Computed values

* trigonal Sc2LaNO2 (space group P-3m1): MACE-MPA-0 (machine-learned potential) lowest optical phonon at the zone centre (negative if imaginary) 113.1 cm⁻¹
* hexagonal InAu (space group P6_3/mmc): DFT-LDA density of states within about 0.2 eV of the Fermi level 0.409 states/eV per atom, mean Fermi velocity 10.48 10⁵ m/s
* monoclinic SnBr2I2 (space group C2/c), under 4.5 GPa pressure: SevenNet-0+D3(BJ) (machine-learned potential) (remark: without LO-TO splitting) highest zone-center phonon 260 cm⁻¹
* tetragonal ordered Cs0.5Rb1.5S (space group P-4m2): DFT (PBEsol) bulk modulus 17 GPa
* tetragonal HgNa2SiS4 (space group I-42m): HISS electron effective mass 0.27 electron masses
* tetragonal TiHfSi (space group I4/mmm): optB88-vdW volume 17.2 Å³ per atom
* trigonal zinc silicate (space group P-3m1): DFT (PBEsol) volume 10.6 Å³ per atom; vs experiment: Zn2SiO4 (R-3): volume = 12.46 Å³/atom (diffraction)
* ZnCu2SnTe3Se (space group Cm): SevenNet-0 (machine-learned potential) lowest optical phonon at the zone centre (negative if imaginary) 45.98 cm⁻¹